When Nb6V7 (R-3m, #166) is calculated with r2SCAN+rVV10, the volume is 15.6 Å³ per atom.
We ran HSE on orthorhombic strontium zirconate (Pnma, #62) and found that its volume is 13.8 Å³ per atom. As measured, it has a volume of 13.79 Å³/atom (diffraction).